Calculated properties

tetragonal Ga$_4$Mo$_2$Sc (#139) was studied in MACE-MPA-0 (machine-learned potential), where its volume equals 16.4 Å³/atom.
Experimentally, NbLiS2 (P63/mmc) has a volume of 15.49 Å³/atom (diffraction). 2H-NbLiS$_2$ was studied in GGA-PBEsol, where its volume equals 15.4 Å³/atom.
orthorhombic CSi$_2$ (#44) was studied in RPBE, where its volume equals 13.4 Å³/atom.
triclinic SnSeS (#1) was studied in PBE+D3(BJ), where its volume equals 24.1 Å³/atom.
Experiment gives AlCu (C2/m) a volume of 14.03 Å³/atom (diffraction). rhombohedral AlCu (#166) was studied in PET-MAD-S 1.6 (machine-learned potential), where its volume equals 13.4 Å³/atom.
HfZrCN (R3m) was studied in SevenNet-l3i5 (machine-learned potential), where its volume equals 12.4 Å³/atom.
rhombohedral Co$_2$LiNaCs$_4$F$_{12}$ (#160) was studied in MACE-MPA-0 (machine-learned potential), where its volume equals 18.0 Å³/atom.
Within r²SCAN, tetragonal CrV$_5$Si$_2$ (#115) is found to have a volume of 12.5 Å³/atom.
Ge2Sb2Se5 (Cm) was studied in MACE-MPA-0 (machine-learned potential), where its volume equals 28.1 Å³/atom.
Within MACE-MPA-0 (machine-learned potential), monoclinic SnAl$_2$SiO$_7$ (#8) is found to have a volume of 11.5 Å³/atom.
Within PBE+D3(BJ), monoclinic ordered MoS$_{1.5}$Se$_{0.5}$ (#12) is found to have a volume of 17.9 Å³/atom.
Within GGA-PBEsol, orthorhombic TiSnBa$_2$O$_6$ (#38) is found to have a volume of 13.5 Å³/atom.
Experimentally, Mg2CaSb2 (P-3m1) has a volume of 28.51 Å³/atom (diffraction). Within GGA-PBEsol, trigonal Mg$_2$CaSb$_2$ (#164) is found to have a volume of 27.9 Å³/atom.
tetragonal HfGeSnSiO$_8$ (#119) was studied in GGA-PBEsol, where its volume equals 11.1 Å³/atom.
In experiments on TiN (Fm-3m), the volume is 9.49 Å³/atom (diffraction). rock-salt TiN (Fm-3m) was studied in LDA, where its volume equals 9.1 Å³/atom.
tetragonal TaHf$_3$C$_4$ (#123) was studied in PET-OMAD-S (machine-learned potential), where its volume equals 11.9 Å³/atom.
Within SevenNet-l3i5 (machine-learned potential), rhombohedral RuScBiTiO$_6$ (#146) is found to have a volume of 12.5 Å³/atom.
Within GGA-PBE, tetragonal ordered Hf$_{0.5}$Zr$_{0.5}$O$_2$ (#88) is found to have a volume of 11.4 Å³/atom.
Within GGA-PBE, tetragonal Fe$_2$KAs$_2$ (#139) is found to have a volume of 19.9 Å³/atom.
orthorhombic Pb$_3$SnGe$_4$ (#38) was studied in LDA, where its volume equals 30.4 Å³/atom.
Experiment gives CuSbS2 (Pnma) a volume of 20.69 Å³/atom (diffraction). Within PET-MAD-S 1.6 (machine-learned potential), chalcostibite CuSbS$_2$ (#62) is found to have a volume of 20.9 Å³/atom.
InGaNAs (P3m1) was studied in GGA-PBE, where its volume equals 19.7 Å³/atom.
Within Stillinger-Weber (force field), triclinic CdZn$_2$SSe$_2$ (#1) is found to have a volume of 23.4 Å³/atom.
Within r²SCAN, GeSiO4 (C2221) is found to have a volume of 14.3 Å³/atom.